At the DFT-HSE06 level, TaMoW3 (I4mm) shows a computed electronic band gap of 0.00 eV.

According to DFT-r2SCAN, CaZrF6 (C2/m) has an atomic volume of 19.4 Å3/atom.

At the DFT-HSE06 level, SnB2TiS6 (R-3) shows a computed direct band gap of 1.210 eV.

According to DFT-PBEsol, Fe4CoNi (P2/m) has a crystallographic density D_x of 8.518 g/cm^3, an average distance from each atom to its closest neighbor of 2.429 Å, a mean interatomic distance between cobalt and its 8 nearest neighbouring atoms of 2.435 Å and a mean interatomic distance between nickel and its 8 nearest neighbouring atoms of 2.435 Å.

At the DFT-r2SCAN level, rhombohedral Al4C3 (R-3m) (+2% uniaxial strain along [11-20]) shows an atomic volume of 11.6 Å3/atom. When unstrained Al4C3 (R-3m) is measured, the volume is 11.42 Å³/atom (diffraction).

At the DFT-r2SCAN level, 15R-ZnS (R3m) shows an atomic volume of 19.6 Å3/atom. As measured, it has a volume of 19.85 Å³/atom (15-layer polytype, diffraction).

According to PBEsol+D3, Lu2AsBi (R-3m) (biaxially strained by +1.2% in the (0001) plane) has a DOS within ~0.2 eV of E_F of 0.170 states/eV per atom and a mean carrier speed at the Fermi energy of 6.920 10⁵ m/s.

According to SevenNet-l3i5 (machine-learned potential), Ag2InGa (P4/mmm) has a minimum optical phonon frequency ω_min at the Γ point (imaginary modes negative) of 26.09 cm-1.